Q: What does PET-OMat-S (machine-learned potential) give for Ti3Mo3Al2C4 (P-3m1) (at 4 GPa)?
A: The cell volume per atom is 12.3 Å^3/atom.

Task: estimate the Stillinger-Weber (force field) result for Cd3SSe2 (#8).
Answer: cell volume per atom 26.7 Å^3/atom

Q: What does PBE+U give for Sr3InMnO6 (#15)?
A: The cell volume per atom is 14.4 Å^3/atom.

Task: estimate the r²SCAN+rVV10 result for Mn6PtNiN2 (#123) (-1.2% biaxial strain in the (001) plane).
Answer: cell volume per atom 9.9 Å^3/atom

Task: estimate the SevenNet-0 (machine-learned potential) result for TaC (#189).
Answer: cell volume per atom 12.1 Å^3/atom
In the lab, TaC (Fm-3m) shows a volume of 11.04 Å³/atom (diffraction).

Task: estimate the PBE+D3(BJ) result for ZrTe2 (#164) (at 2 GPa).
Answer: cell volume per atom 27.0 Å^3/atom

Task: estimate the PBEsol result for HfZrCSe (#160).
Answer: cell volume per atom 15.9 Å^3/atom

Task: estimate the LDA result for GaAl2B3Sb6 (#156).
Answer: cell volume per atom 22.5 Å^3/atom